According to DFT (r2SCAN), Cu2ZnBr4 (space group P-42m) (at a pressure of 4.5 GPa) (remark: without LO-TO splitting) has a maximum zone-center phonon frequency (no LO-TO splitting) of 232 cm-1. According to DFT (PBEsol), Co2NiSn2 (space group R3m) (remark: without LO-TO splitting) has a maximum zone-center phonon frequency (no LO-TO splitting) of 237 cm-1. At the hybrid DFT (HSE06) level, AlC2 (space group P6/mmm) (in the AlB2 lattice) (remark: without LO-TO splitting) shows a maximum zone-center phonon frequency (no LO-TO splitting) of 363 cm-1. According to DFT (r2SCAN), AgCuPS4 (space group I-4) (under biaxial strain of -4.5% in the (001) plane) (remark: without LO-TO splitting) has a maximum zone-center phonon frequency (no LO-TO splitting) of 526 cm-1. According to r2SCAN+D3(BJ), silicon phosphide (space group C2/m) (ε = +3% along [010], all other strain components zero) (remark: without LO-TO splitting) has a maximum zone-center phonon frequency (no LO-TO splitting) of 548 cm-1. Experiment gives unstrained SiP (Cmc21) a highest zone-centre phonon of 554 cm⁻¹ (polarised Raman). At the hybrid DFT (HSE06) level, Ti4NO (space group P2/m) (remark: without LO-TO splitting) shows a maximum zone-center phonon frequency (no LO-TO splitting) of 586 cm-1. At the BEEF-vdW level, TiPtS2Se2 (space group P-3m1) (remark: doubtful: it relaxed to a cell whose proportions differ from the given one's by over 8%; without LO-TO splitting) shows a maximum zone-center phonon frequency (no LO-TO splitting) of 318 cm-1. According to GFN1-xTB (tight binding), 1T-niobium diselenide (space group P-3m1) (at a pressure of 2 GPa) (remark: without LO-TO splitting) has a maximum zone-center phonon frequency (no LO-TO splitting) of 286 cm-1.